Calculated properties

At the r2SCAN meta-GGA level, Sc₅AlN₆ (C2/m) (+2.25% uniaxial deformation along [100], cell otherwise fixed) shows a mean distance to the nearest neighbour of 2.204 Å, a shortest distance from Sc to its first shell of neighbours of 2.216 Å and a longest distance from Sc to its first shell of neighbours of 2.300 Å. According to r2SCAN meta-GGA, Pd₃AlPb₂Br₂ (Imm2) (at a pressure of 3 GPa) has a density of states within about 0.2 eV of the Fermi level of 0.334 states/eV per atom. At the rigid-ion Morse (force field) level, Mg₃Zr₂O₇ (Cmc2₁) shows a lowest optical phonon at the zone centre (negative if imaginary) of -25.07 cm⁻¹. At the SCAN level, L12 ScPd₃ (Pm3̄m) shows a formation energy of -0.91 eV per atom. At the DFT (PBE) level, ordered ZnS₀.₅Se₀.₅ (P3m1) shows a computed band gap of 1.38 eV. At the SevenNet-0 (machine-learned potential) level, Co₂FeMg (Fm3̄m) shows a formation energy of 0.03 eV per atom. According to DFT (PBEsol), vacancy-ordered double perovskite Cs2TeCl6 (Fm-3m) (at 3 GPa) has a static dielectric constant of 6.9. At the rigid-ion Morse (force field) level, SrAl2TiO6 (R32) (at 6 GPa) shows a volume of 10.2 Å³ per atom. At the DFT (PBE) level, BN (F-43m) (+3% biaxial strain in the (111) plane) shows a lowest optical phonon at the zone centre (negative if imaginary) of 927.1 cm⁻¹, a mean electronic relative permittivity of 4.688, a long-wavelength refractive index (mean over directions) of 2.165 and a birefringence (extraordinary less ordinary index) of -0.051. Measurements on unstrained BN (F-43m) find an electronic permittivity of 4.5. Measurements on unstrained BN (hexagonal layered (hBN), P63/mmc) find a size of the birefringence of 0.9 (single crystal, at 250 nm, optically negative, imaging spectroscopic ellipsometry). Measurements on unstrained BN (zincblende, F-43m) find a refractive index of 2.117 (visible range). According to PET-OMat-S (machine-learned potential), Ba₂FeTaO₆ (P4/mmm) (remark: not the ground state) has a lowest optical phonon at the zone centre (negative if imaginary) of 57.44 cm⁻¹. According to r2SCAN meta-GGA, a 2D slab of ordered TiSSe₀.₅Te₀.₅ (constrained to the Zr₂S₂SeTe lattice) (remark: doubtful) has an electron affinity of 5.25 eV. At the r2SCAN meta-GGA level, HfZrGeO₆ (P3m1) shows a density of 7.899 g/cm³, a mean distance to the nearest neighbour of 2.087 Å, a lattice constant a of 3.537 Å, a lattice constant c of 8.504 Å and a mean distance from the Ge site to its 8 nearest neighbours of 2.087 Å. According to DFT (PBE), elpasolite Cs₂KInF₆ has a volume of 21.0 Å³ per atom. At the r2SCAN meta-GGA level, IrCoGe₂ (P2₁) shows a volume of 13.8 Å³ per atom. At the DFT (PBEsol) level, Mg₄ReN₄ (P4̄3m) shows a volume of 12.4 Å³ per atom. According to DFT (PBE), ordered BaZr₀.₅Hf₀.₅O₃ (P4/mmm) has a volume of 15.0 Å³ per atom. According to DFT (PBE), cubic SbNa₃ (Fm3̄m) has a hole mass (harmonic mean over directions) of 0.130 m_e. At the DFT (PBEsol) level, CoNiGeSi (P4mm) (biaxially strained by +1.5% in the (100) plane) shows a volume of 11.9 Å³ per atom. At the EAM (force field) level, Co2AgAu (P-6m2) (+2.25% uniaxial strain along [1-100]) shows a volume of 14.3 Å³ per atom. According to PBE+D3(BJ), tetragonal Bi₂Pd (-3.6% [110] uniaxial strain) has a volume of 23.9 Å³ per atom. When unstrained Bi2Pd (I4/mmm) is measured, the volume is 24.46 Å³/atom (diffraction). According to r2SCAN meta-GGA, a 2D slab of Cr₄S₃OBr₄ (strained +2% along both in-plane axes) (remark: doubtful) has an ionization energy of 6.44 eV. According to r2SCAN meta-GGA, LaYIn₂O₆ (P4/mmm) has a formation energy of -2.39 eV per atom. According to PBE+D3(BJ), a 2D slab of PbI₂ has an electron affinity of 3.78 eV. According to r2SCAN meta-GGA, Cs₂HfI₆ (Fm3̄m) has a volume of 45.6 Å³ per atom. As measured, Cs2HfI6 (Fm-3m) has a volume of 43.46 Å³/atom (diffraction). At the RPBE level, wurtzite CuCl (P63mc) (+1.6% uniaxial strain along [1-100]) shows a volume of 21.6 Å³ per atom. As measured, unstrained CuCl (P63mc) has a volume of 21.25 Å³/atom (diffraction). According to PET-MAD-S 1.6 (machine-learned potential), Li₂S (Fm3̄m) (constrained to the Li₂Se lattice) has a lowest optical phonon at the zone centre (negative if imaginary) of 238.4 cm⁻¹. At the DFT (PBE) level, Hf₅C₂N₃ (R3̄m) (biaxially strained by -1.2% in the (0001) plane) shows a lattice constant a of 3.205 Å, a lattice constant c of 39.92 Å, a density of 13.45 g/cm³, a mean distance to the nearest neighbour of 2.264 Å, a shortest distance from Hf to its first shell of neighbours of 2.251 Å and a longest distance from Hf to its first shell of neighbours of 2.313 Å. At the optB88-vdW level, GaAs (sheared by +2.25% between the [110] and [001] axes) shows a lowest optical phonon at the zone centre (negative if imaginary) of 249.7 cm⁻¹. According to DFT (PBEsol), MoP (P-6m2) (at 3 GPa) has a resistivity times mean free path, ρλ (in the basal plane) of 12.33 10⁻¹⁶ Ω m² and a resistivity times mean free path, ρλ (along c) of 8.854 10⁻¹⁶ Ω m². According to PBE+D3, InP ((001) biaxial strain, ε_∥ = +1%, ε_⊥ = 0) has a computed smallest direct gap of 0.481 eV. In experiments on unstrained InP (cubic, F-43m), the band gap is 1.34 eV (293 K). According to DFT (PBEsol), TiBiAl₂O₆ (P4/mmm) has a density of 6.799 g/cm³, a mean distance to the nearest neighbour of 1.970 Å, a lattice constant a of 3.686 Å, a lattice constant c of 7.314 Å and a mean distance from the Ti site to its 12 nearest neighbours of 2.553 Å. At the DFT (PBEsol) level, a 2D slab of VSSe shows a density of states within about 0.2 eV of the Fermi level of 0.492 states/eV per atom, a spin polarisation near the Fermi level of -10.54 %, a mean in-plane Young's modulus of the sheet of 88.19 N/m and a largest spin moment on one atom of 0.725 μB.